{"formula": "magnesium zirconium oxide Mg3ZrO5", "sg": "C2/m", "case": "spin-paired calculation", "xc": "r2SCAN", "calculated direct gap Eg^dir [eV]": 5.13}
{"formula": "calcium zinc cobalt telluride CaZn2CoTe4", "sg": "Pmn21", "xc": "r2SCAN", "calculated direct gap Eg^dir [eV]": 1.32}
{"formula": "MnSrSiO5", "sg": "Cmce", "xc": "r2SCAN+U", "calculated direct gap Eg^dir [eV]": 2.22}
{"formula": "ZrCuSbO5", "sg": "Cc", "xc": "r2SCAN+rVV10", "calculated direct gap Eg^dir [eV]": 1.11}
{"formula": "Be4SiO3N2", "sg": "Cmc21", "xc": "HSE06", "calculated direct gap Eg^dir [eV]": 7.72}
{"formula": "ZrIBr", "sg": "R3m", "xc": "HSE06", "calculated direct gap Eg^dir [eV]": 1.78, "bandgap calculated with spin–orbit coupling (SOC) [eV]": 0.99}
{"formula": "gold hafnium oxide Au2HfO5", "sg": "Pmn21", "xc": "r2SCAN", "calculated direct gap Eg^dir [eV]": 1.69}
{"formula": "keutschite (Cu2AgAsS4)", "xc": "HSE06", "calculated direct gap Eg^dir [eV]": 1.20, "bandgap calculated with spin–orbit coupling (SOC) [eV]": 1.20}
{"formula": "Be4SiN4", "sg": "Cm", "xc": "HSE06", "calculated direct gap Eg^dir [eV]": 5.69}
{"formula": "KTl2ScF6", "sg": "Fm-3m", "xc": "HSE06", "calculated direct gap Eg^dir [eV]": 5.99}
{"formula": "Li2MnO2", "sg": "I-42d", "xc": "HSE06", "calculated direct gap Eg^dir [eV]": 3.58, "ρ [g/cm3]": 3.10, "decomposition energy ΔEd (compound minus competing phases) [meV per atom]": 124}
{"formula": "strontium rhodium oxide Sr2RhO5", "sg": "Pnma", "xc": "HSE06", "calculated direct gap Eg^dir [eV]": 1.59}
{"formula": "strontium yttrium antimonide Sr3Y2Sb4", "sg": "R3c", "xc": "r2SCAN", "calculated direct gap Eg^dir [eV]": 0.75}
{"formula": "BaRaSiO4", "sg": "Pnma", "xc": "HSE06", "calculated direct gap Eg^dir [eV]": 6.16}
{"formula": "sodium strontium calcium fluoride NaSrCaF5", "sg": "P212121", "xc": "r2SCAN", "calculated direct gap Eg^dir [eV]": 7.62}
{"formula": "In2Se3", "sg": "R3m", "experiment": "band gap 1.25 eV (alpha (3R), rhombohedral layered, 300 K, scanning tunnelling spectroscopy)", "xc": "HSE06", "calculated direct gap Eg^dir [eV]": 1.51, "bandgap calculated with spin–orbit coupling (SOC) [eV]": 1.29}
{"formula": "Cu3Co4O7", "sg": "P3m1", "xc": "r2SCAN+U", "calculated direct gap Eg^dir [eV]": 1.54}
{"formula": "Ca2TiF6", "sg": "Pmmn", "xc": "r2SCAN+U", "calculated direct gap Eg^dir [eV]": 2.66}
{"formula": "BaAl2O6Te", "sg": "P-1", "xc": "r2SCAN", "calculated direct gap Eg^dir [eV]": 4.04}
{"formula": "ordered KHg0.5Zn0.5H2", "sg": "I-42m", "xc": "HSE06", "calculated direct gap Eg^dir [eV]": 3.93, "bandgap calculated with spin–orbit coupling (SOC) [eV]": 3.43}
{"formula": "Ag2MnSnTe4", "sg": "I-42m", "xc": "HSE06", "calculated direct gap Eg^dir [eV]": 0.77}
{"formula": "half-Heusler PdYSb", "sg": "F-43m", "xc": "HSE06", "calculated direct gap Eg^dir [eV]": 1.33}
{"formula": "TlInO2(OH)2", "sg": "Pm", "xc": "HSE06", "calculated direct gap Eg^dir [eV]": 2.20, "bandgap calculated with spin–orbit coupling (SOC) [eV]": 2.19}
{"formula": "calcium magnesium nickel sulfide Ca2Mg4NiS7", "sg": "R-3m", "xc": "HSE06", "calculated direct gap Eg^dir [eV]": 2.96}